Simulation summary

* In3BPSb3 in R3m: DFT-PBEsol compression modulus 54 GPa
* ZnCd$_3$Te$_3$Se in R3m: PET-OMAD-S (machine-learned potential) (remark: without LO-TO splitting) ω$_{max}$(Γ) 182 1/cm
* Zr$_6$PtPd in Pm-3: EAM (force field) cell volume per atom 21.7 Å3/atom
* CsRb$_5$Au$_2$Br$_4$ in C2/m, under biaxial strain of -0.5% in the (001) plane: DFT-r2SCAN lattice parameter along the a axis 8.517 angstrom, unit cell dimension b 14.84 angstrom, c 8.599 angstrom, volumetric mass density 4.122 g/cm³, ⟨d$_{NN}$⟩ 3.441 angstrom, d$_{min}$(Rb–first shell) 3.418 angstrom
* LaRuSi in P4/nmm: r2SCAN+SOC cell volume per atom 21.6 Å3/atom; vs experimental value: volume = 20.92 Å³/atom (diffraction)
* Sc$_2$TaRu$_3$Si$_3$ in Amm2: PET-MAD-S 1.6 (machine-learned potential) enthalpy of formation -0.91 eV/atom
* Sr$_2$PdCuAs$_2$ in P-6m2: WC enthalpy of formation -0.90 eV/atom
* CsInH$_4$ in F-43m: SCAN+rVV10 electron effective mass m* 0.71 m0
* TeSe2 in C2, -0.75% biaxial strain in the (010) plane: r2SCAN+rVV10 cell volume per atom 28.7 Å3/atom
* NaBaAgSnTeS$_3$ in P1: DFT-r2SCAN low-frequency dielectric constant 12.4
* ordered In$_{0.75}$Ga$_{0.25}$P in P3m1: DFT-r2SCAN enthalpy of formation -0.38 eV/atom
* Rb$_2$SiF$_2$Cl$_4$ in C2/m: PET-MAD-S 1.6 (machine-learned potential) cell volume per atom 25.1 Å3/atom
* ScGaO$_3$ in R-3c: MACE-MPA-0+D3(BJ) (machine-learned potential) (remark: without LO-TO splitting) ω$_{max}$(Γ) 694 1/cm
* NaLi$_2$N in I-4m2: WC cell volume per atom 14.3 Å3/atom; vs experimental value: NaLi2N (Cmmm): volume = 13.53 Å³/atom (diffraction)
* SrAuSi in P6$_3$/mmc: MACE-MPA-0 (machine-learned potential) compression modulus 54 GPa
* CdLaYAl in F-43m: PET-MAD-S 1.6 (machine-learned potential) enthalpy of formation -0.45 eV/atom